Calculated properties

WTiSi4 [Amm2, orthorhombic], -2.4% uniaxial strain along [001] | DFT-PBEsol | atomic volume 14 A^3/atom
Cu3Ni4Co3 [P3m1, trigonal], -3% biaxial strain in the (0001) plane | PET-OMat-S (machine-learned potential) | atomic volume 11 A^3/atom
ordered HgS0.5Te0.5 [P3m1, trigonal] | Stillinger-Weber (force field) | atomic volume 29 A^3/atom
ordered Ca0.5Sr0.5TiO3 [Amm2, orthorhombic], -2% biaxial strain in the (001) plane | rigid-ion Morse (force field) (remark: doubtful) | atomic volume 11 A^3/atom
ZnRhY2 [P4/mmm, tetragonal], +1.5% biaxial strain in the (001) plane | DFT-PBE | atomic volume 22 A^3/atom
ordered Sc0.5Ga0.5N [P3m1, trigonal] | PET-OMAD-S (machine-learned potential) | atomic volume 13 A^3/atom
ScY2BN4 [Cm, monoclinic] | r2SCAN+rVV10 (remark: doubtful: it relaxed to a cell whose proportions differ from the given one's by over 8%) | atomic volume 16 A^3/atom
tantalum pentoxide [I4/mmm, tetragonal], at 1.5 GPa | DFT-PBE | atomic volume 19 A^3/atom [measured: Ta2O5 (Pmmm) at ambient pressure: volume = 12.73 Å³/atom (diffraction)]